First-principles data

Task: estimate the PBE result for tetragonal ordered Ba0.5Ca0.5TiO3 (P4/mmm) (same cell size and shape as BaSrTi2O6).
Answer: computed minimum vertical band gap 1.816 eV

Q: What does r2SCAN give for a freestanding sheet of ordered Mg0.5Cd0.5Cl2 (in-plane uniaxial ε = +2%, ⊥ shortest lattice translation)?
A: The computed minimum vertical band gap is 5.074 eV.

Task: estimate the HSEsol result for α-GaPO4 (at 8 GPa).
Answer: computed minimum vertical band gap 7.093 eV
As measured, GaPO4 (P3121) at ambient pressure has a band gap of 7.1 eV.

Q: What does HSE06 give for Ca2ZrTiO6 (P4mm)?
A: The computed minimum vertical band gap is 4.192 eV.